DFT results

With DFT (PBEsol), we obtain for LuCuSb2 (P4/nmm) a volume of 21 Å³ per atom.
Measurements on WNi4 (I4/m) find a volume of 11.67 Å³/atom (diffraction). With DFT (PBEsol), we obtain for WNi4 (I4/m) a volume of 11 Å³ per atom.
With hybrid DFT (HSE06), we obtain for rhombohedral ZnMn₂TiO₆ (zinc manganese titanium oxide) (#146) ((0001) biaxial strain, ε = +1.5%) a volume of 10 Å³ per atom.
With Stillinger-Weber (force field), we obtain for tetragonal Cd₄SSe₂Te (#115) (uniaxial [001] strain of +1%) a volume of 28 Å³ per atom.
With DFT (PBEsol), we obtain for rhombohedral LuOF (#166) a volume of 12 Å³ per atom.
With optB88-vdW, we obtain for trigonal Pb₂I₃Br (#164) a volume of 37 Å³ per atom.
Experiment gives BiNbO4 (P-1) a volume of 13.55 Å³/atom (diffraction). Calculations on orthorhombic BiNbO₄ (bismuth niobium oxide) (#36) with DFT (r2SCAN) yield a volume of 14 Å³ per atom.
Calculations on orthorhombic Ba₂SrY₃Ag₃Sn₃ (#44) ((100) biaxial strain, ε = -2%) with DFT (PBEsol) yield a volume of 28 Å³ per atom.
Calculations on rhombohedral Li₂KAsI₆ (#148) with hybrid DFT (HSE06) yield a volume of 39 Å³ per atom.
Calculations on tetragonal NaSnTe₂ (sodium tin telluride) (#140) with DFT (PBEsol) yield a volume of 30 Å³ per atom.
Calculations on hexagonal Ga₂TeSe (#186) ((0001) biaxial strain, ε = +1.6%) with rev-vdW-DF2 yield a volume of 29 Å³ per atom.
Experimentally, unstrained Pd3Sn (Pm-3m) has a volume of 15.71 Å³/atom (diffraction). Calculations on L12 Pd3Sn (Pm-3m) (-1% biaxial strain in the (001) plane) with DFT (r2SCAN) yield a volume of 16 Å³ per atom.
With CHGNet 0.3.0 (machine-learned potential), we obtain for Cs4CrGeBr12 (R-3m) (-1.5% uniaxial strain along [0001]) a volume of 36 Å³ per atom.
Calculations on tetragonal Ca₂TeSe₂ (#139) with DFT (r2SCAN) yield a volume of 28 Å³ per atom.
Calculations on tetragonal intermetallic MgZr₂ScRu₂ (#139) with DFT (PBEsol) yield a volume of 19 Å³ per atom.
Calculations on rhombohedral MgZrO₃ (magnesium zirconium oxide) (#148) with MACE-MPA-0 (machine-learned potential) yield a volume of 12 Å³ per atom.
Experiment gives Ba4AgAuO6 (Cmcm) at ambient pressure a volume of 18.22 Å³/atom (diffraction). With PET-OMAD-S (machine-learned potential), we obtain for orthorhombic Ba₄AgAuO₆ (barium silver gold oxide) (#63) (under 5 GPa pressure) a volume of 17 Å³ per atom.
Calculations on tetragonal Ta₄Os₂NiPdSn₄ (#82) with MACE-MPA-0 (machine-learned potential) yield a volume of 19 Å³ per atom.
Calculations on orthorhombic Ba₂Bi₂O₅ (barium bismuth oxide) (#46) ((001) biaxial strain, ε = -3%) with DFT (PBEsol) yield a volume of 19 Å³ per atom.
Calculations on trigonal PbTa₅C₃Ge₃ (#156) with DFT (r2SCAN) yield a volume of 18 Å³ per atom.
Calculations on tetragonal intermetallic CoPtNi₃Al₅ (#107) ((001) biaxial strain, ε = +1.5%) with DFT (r2SCAN) yield a volume of 12 Å³ per atom.
Calculations on Sr2AuAl (Amm2) with hybrid DFT (HSE06) yield a volume of 32 Å³ per atom.
With r2SCAN+D3(BJ), we obtain for monoclinic Ba₂BiSb₃S₈ (#8) a volume of 28 Å³ per atom.
Calculations on tetragonal intermetallic Co₂Ga₃ (#116) with DFT (PBEsol) yield a volume of 13 Å³ per atom.